According to PET-OMat-S (machine-learned potential), CaV₂In₄ (I4/mmm) (remark: not the ground state) has a volume of 21.2 Å^3/atom. According to HSE06, MgAg2ZrSe4 (I-4) has a volume of 27.7 Å^3/atom. According to OFR2, Ni₆SiGe (P4/mmm) (-2% axial strain in the [100] direction) has a volume of 10.6 Å^3/atom. According to PBEsol, Mn₂TaNbO₈ (P2) has a volume of 10.7 Å^3/atom. In the lab, HgTe (F-43m) shows a volume of 33.50 Å³/atom (diffraction). According to PBEsol, mercuric telluride (HgTe) (P6₄22) has a volume of 30.8 Å^3/atom. According to rVV10, Sn₄SSe₆Te (P3m1) (+3% axial strain in the [112̄0] direction) has a volume of 27.5 Å^3/atom. At the HSE06 level, AgCd₂AlSe₄ (Cm) shows a volume of 27.0 Å^3/atom. According to PBEsol, Ta2Pt2SiGe (Pm) has a volume of 15.6 Å^3/atom. According to rVV10, C₄H₁₀Se (P1) has a volume of 9.2 Å^3/atom. Experiment gives unstrained C2H7N3O2 (P-1) a volume of 7.98 Å³/atom (293 K, diffraction). At the MACE-MPA-0+D3(BJ) (machine-learned potential) level, C2H7N3O2 (P-1) (+2.4% biaxial strain in the (010) plane) shows a volume of 8.9 Å^3/atom. According to r2SCAN, Cd₅Hg₂S₇ (R3m) has a volume of 25.7 Å^3/atom. According to BEEF-vdW, ScPdLiAl (I-4m2) has a volume of 16.3 Å^3/atom. At the MACE-MPA-0 (machine-learned potential) level, Sn₃Se₄ (C2/m) ((001) plane strained biaxially by -3%) shows a volume of 28.3 Å^3/atom. According to PBEsol, Zr8Au4Zn3Hg (Immm) has a volume of 18.7 Å^3/atom. According to PBEsol, RuCo₂Ni₂Si₁₀ (R3m) has a volume of 13.1 Å^3/atom. At the PBEsol level, YGa₃ (Pm3̄m) shows a volume of 18.6 Å^3/atom.